{"compound": "w-boron nitride", "space_group": "P63mc, no. 186", "system": "biaxially strained by +2.4% in the (0001) plane", "method": "non-SCC DFTB (tight binding)", "computed minimum vertical band gap [eV]": 8.135, "measured": "BN (hexagonal layered, P63/mmc): smallest direct gap 6.36 eV (film, 300 K, photocurrent excitation spectroscopy)"}
{"compound": "Pb2ZrTiO6", "space_group": "P4mm", "method": "GW (G0W0 from PBEsol)", "computed minimum vertical band gap [eV]": 3.297}
{"compound": "Pd3Nb2S8", "space_group": "Pbam", "method": "PBE0@PBE", "computed minimum vertical band gap [eV]": 2.186}
{"compound": "Ga2Al4As3Sb3", "space_group": "Cm, no. 8", "system": "applied [100]–[010] shear of +4.5%", "method": "LDA", "computed minimum vertical band gap [eV]": 0.351}
{"compound": "HfZrSe4", "space_group": "P-4m2", "system": "at 2 GPa", "method": "TASK", "computed minimum vertical band gap [eV]": 1.352}
{"compound": "WSSe", "system": "sheet, +1% biaxial strain in its plane", "method": "PBEsol", "computed minimum vertical band gap [eV]": 1.695}
{"compound": "BaZrS3", "space_group": "P3m1", "method": "HSE06@PBE", "computed minimum vertical band gap [eV]": 2.538, "measured": "BaZrS3 (Pnma): band gap 1.78 eV (powder, diffuse reflectance)"}
{"compound": "spinel zinc indate", "system": "uniaxially strained by +2.4% along [001]", "method": "GLLB-SC", "computed minimum vertical band gap [eV]": 2.830}
{"compound": "alpha-lithium aluminate", "space_group": "R-3m, no. 166", "system": "uniaxially strained by +1.6% along [1-100]", "method": "GW (G0W0 from PBE)", "computed minimum vertical band gap [eV]": 8.754}
{"compound": "Bi2PbZrO6", "space_group": "Pmm2", "method": "PBE0", "computed minimum vertical band gap [eV]": 2.811}
{"compound": "Sn3As4", "space_group": "P-43m, no. 215", "method": "GW (G0W0 from PBE)", "computed minimum vertical band gap [eV]": 0.826}
{"compound": "Au4HfS4", "space_group": "I-42m", "method": "PBEsol", "remark": "doubtful: the gap is so narrow that the bands may be crossed or inverted", "computed minimum vertical band gap [eV]": 0.083}